Computed values

Within MACE-MPA-0+D3(BJ) (machine-learned potential), ordered SnS$_{1.25}$Se$_{0.75}$ (Cm) (at 4 GPa) is found to have a volume of 21.5 Å³ per atom. ZrTa$_2$ (I4/mmm) was studied in PET-OMat-S (machine-learned potential), where its volume equals 19.9 Å³ per atom. Within DFT-PBE, ordered InP$_{0.5}$Sb$_{0.5}$ (P3m1) (P3m1 order with 50% unlike pairs) is found to have a volume of 31.3 Å³ per atom. BiSbSTe$_2$ (R3m) was studied in r2SCAN+rVV10+SOC, where its volume equals 30.4 Å³ per atom. Within DFT-PBE, CuGaAsCl (I212121) (-1.6% biaxial strain in the (100) plane) (remark: doubtful: the gap is so narrow that the bands may be inverted) is found to have a mean electron mass of 0.09 electron masses. Within DFT-PBEsol, Li$_2$KInF$_6$ (Fm-3m) is found to have a mean electron mass of 0.65 electron masses. Within DFT-PBE, RbCuTe (P4/nmm) (+0.5% biaxial strain in the (001) plane) is found to have a lattice constant a of 4.746 Å, a lattice constant c of 8.107 Å, a density of 5.032 g/cm³, a mean distance to the nearest neighbour of 3.030 Å, a shortest distance from Cu to its first shell of neighbours of 2.759 Å and a longest distance from Cu to its first shell of neighbours of 2.759 Å. Within DFT-PBEsol, In$_6$As$_5$N (P31m) (+2.4% biaxial strain in the (0001) plane) is found to have an energy relative to the unstrained cell of 10.97 meV/atom and a mean in-plane stress, positive in tension of 2.839 GPa. In$_3$GaSb$_2$As$_2$ (R3m) was studied in SevenNet-l3i5 (machine-learned potential) (remark: without LO-TO splitting), where its top optical phonon equals 214 cm⁻¹. MoReTe$_4$ (P-6m2) (at 1 GPa) was studied in rev-vdW-DF2 (remark: doubtful), where its largest spin moment on one atom equals 0.348 μB. Within DFT-PBE, GaBP$_2$ (P-4m2) is found to have a hole mass (harmonic mean over directions) of 0.243 m_e. Within PET-OMat-S (machine-learned potential), SnSi7 (R3) is found to have an energy of formation of 0.20 eV per atom. LiNiP$_2$O$_7$ (C2) (-0.8% biaxial strain in the (100) plane) was studied in DFT-r2SCAN, where its lattice constant a equals 6.597 Å, its lattice constant b equals 7.833 Å, its lattice constant c equals 4.402 Å, its density equals 3.642 g/cm³, its mean distance to the nearest neighbour equals 1.596 Å and its shortest distance from Ni to its first shell of neighbours equals 1.867 Å. paraelectric lithium metaniobate (+1.5% biaxial strain in the (0001) plane) was studied in DFT (LDA), where its volume equals 10.5 Å³ per atom. Experimentally, unstrained LiNbO3 (R-3c) has a volume of 10.29 Å³/atom (diffraction). Within DFT-PBE, ordered Sn$_{0.875}$Si$_{0.125}$ (P-43m) is found to have a volume of 34.3 Å³ per atom. C15 TaCo$_2$ was studied in DFT (LDA), where its net moment equals 0.15 μB per atom. Pt$_2$PdRuSi$_4$ (Pm) was studied in DFT-PBE, where its volume equals 14.9 Å³ per atom. vacancy-ordered double perovskite cesium chlorostannate (Fm-3m) was studied in DFT-PBE, where its theoretical band gap equals 2.65 eV. As measured, it has a band gap of 3.9 eV (vacancy-ordered double perovskite). Within DFT-PBE, HfZr3O8 (Pmm2) is found to have a lattice constant a of 3.615 Å, a lattice constant b of 7.227 Å, a lattice constant c of 5.267 Å, a density of 7.001 g/cm³ and a mean distance to the nearest neighbour of 2.074 Å. alpha-ferric fluoride (+1.5% biaxial strain in the (0001) plane) was studied in HSE03, where its net moment equals 0.00 μB per atom. ordered Ga$_{1.5}$Al$_{0.5}$O$_3$ (R3) (-1.5% biaxial strain in the (0001) plane) was studied in GFN1-xTB (tight binding), where its energy relative to the unstrained cell equals 4.465 meV/atom and its mean in-plane stress, positive in tension equals -4.746 GPa. hexagonal mercury monoxide (+1.5% biaxial strain in the (0001) plane, other dimensions held) was studied in MACE-MPA-0+D3(BJ) (machine-learned potential), where its lowest optical phonon at the zone centre (negative if imaginary) equals 41.89 cm⁻¹. Within SCAN, BiVSe4 (Cm) is found to have a theoretical band gap of 0.00 eV. MnFe$_2$Ni$_3$ (Pmmm) was studied in DFT-PBE, where its net moment equals 1.38 μB per atom.